Computed values

trigonal AsGa3In3P5 (P3m1) by WC (remark: doubtful: it includes the strain energy of another functional's geometry) → formation enthalpy -0.27 eV atom⁻¹
rhombohedral Al2NP (R3m) by LC-ωPBE → computed band gap 5.30 eV
rhombohedral Cs2HgRb2Sb2 (R-3m) by DFT (LDA) → lowest optical phonon frequency at Γ (imaginary shown as negative) 20.92 cm^-1
trigonal ordered In0.5Sc0.5N (P3m1) by DFT-PBEsol → average electron effective mass 0.14 m₀
La2Zr2O7 (Fd-3m), +2% biaxial strain in the (001) plane, other dimensions held by HISS → computed minimum direct band gap 6.401 eV
rhombohedral ordered HTa0.5Nb0.5O3 (R3) by DFT-PBEsol → direction-averaged hole mass m_h (harmonic mean) 0.912 m₀
monoclinic Br4PbTl2 (C2/m), -3.6% uniaxial strain along [100] by PET-OMAD-S (machine-learned potential) → V/N 34.4 Å3/atom
Ca2RuO4 (Cmce), at 16 GPa by MS-PBEl → DOS near E_F (about ±0.4 eV) 0.276 states/eV per atom, spin polarisation in the vicinity of the Fermi level -8.95 %, highest spin moment of any atom 1.250 μB [measured: Ca2RuO4 (S-Pbca (insulating)) at ambient pressure: ordered moment = 1.3 μB (for Ru, neutron powder diffraction)]
monoclinic Na2O4SbY (P2/m) by optB88-vdW → average electron effective mass 0.44 m₀
trigonal HfO6SrTe (P312) by QSGW → computed band gap 6.50 eV
BaAgAlF6 (P312), at 1.5 GPa by DFT-HSE06 → V/N 16.0 Å3/atom
monoclinic ordered In0.75Ga0.25P0.75Sb0.25 (Cm) by vdW-DF-cx → computed band gap 0.00 eV
triclinic IrNi2PtSc2 (P-1) by DFT-HSE06 → DOS near E_F (about ±0.4 eV) 0.618 states/eV per atom
orthorhombic Hg3Pb2SeTe4 (Immm) by PET-OMat-S (machine-learned potential) → formation enthalpy -0.16 eV atom⁻¹
hexagonal CuSiSr (P63/mmc) by vdW-DF3-opt1 → DOS near E_F (about ±0.2 eV) 0.716 states/eV per atom
rhombohedral CoO6WY2 (R-3), spins alternating (10-11) planes by DFT-r2SCAN (remark: doubtful: the cells may differ in a second way, such as a distortion that only some of them made, so their differences needn't come from the stated change) → relative energy (reference: run with ferromagnetic initial moments) -65.94 meV per Co atom
RbLaSe2 (R-3m) by WC → direction-averaged hole mass m_h (harmonic mean) 0.606 m₀
hexagonal CoCu4Sr (P-6m2) by DFT-r2SCAN → net spin moment 0.24 μ_B/atom
rhombohedral BaIn2O4 (R-3m) by DFT (LDA) → computed minimum direct band gap 1.152 eV [measured: BaIn2O4 (monoclinic, P21/c): band gap = 2.8 eV (powder, diffuse reflectance)]
monoclinic C5H13Cl3N2Zn (P21) by LAK → computed band gap 5.69 eV
CS14 (R-3m) by rVV10 → V/N 25.4 Å3/atom [measured: volume = 25.30 Å³/atom (diffraction)]
rhombohedral Cs2O8S2Sr (R-3m) by DFT (LDA) (remark: doubtful) → direction-averaged hole mass m_h (harmonic mean) 7.888 m₀
orthorhombic Cl8OPSb (Pnma), at 1.5 GPa by rev-vdW-DF2 → computed band gap 1.88 eV
8H-silicon carbide, -2.4% biaxial strain in the (11-20) plane, other dimensions held by mBJ → average electron effective mass 0.41 m₀ [measured: unstrained SiC (α, P63mc): electron mass = 0.6 m_e (averaged effective mass)]